| Crystal | Space group | System | Functional | Remark | Theoretical band gap [eV] | experimental value |
|---|---|---|---|---|---|---|
| MnGa4Al | #140 | - | r2SCAN | - | 0.00 | - |
| La2Bi2Ti3O12 | #41 | - | r2SCAN | - | 2.56 | - |
| Sc5BS4 | #87 | - | r2SCAN | - | 0.00 | - |
| AgAuO2 | #14 | - | HSE06 | - | 1.82 | - |
| Zn4Ti5SnO16 | #1 | no spin | r2SCANh | - | 3.85 | - |
| Na2ZnSiSe4 | #82 | - | HSE06 | - | 3.26 | - |
| (NH4)8Sn(TeBr6)3Br6 | #221 | - | HSE06+D3 | - | 2.32 | - |
| V3Si2O8 | #64 | - | HSE06 | - | 1.77 | - |
| BaSiN2 | Cmce | - | G0W0 with spin-orbit coupling | - | 4.61 | band gap 4.1 eV (powder, diffuse reflectance) |
| Mg12Zn11SiSe24 | #6 | - | HSEsol | - | 1.32 | - |
| Nd4O4Se3 | Amm2 | - | HSE06 | 4f levels left out | 2.20 | band gap 1.87 eV (diffuse reflectance) |
| AgIn2SbTe2 | I-4m2 | - | HSE06 | - | 0.47 | - |
| Mg4CdSe5 | #156 | - | DD-r2SCANH with spin-orbit coupling | - | 3.27 | - |
| CdZn7O8 | #156 | - | HSE06 | - | 2.22 | - |
| Gd3BiTa12O36 | Cm | - | r2SCAN | - | 3.60 | - |
| AgTe5 | P-1 | - | HSE06 | - | 0.00 | - |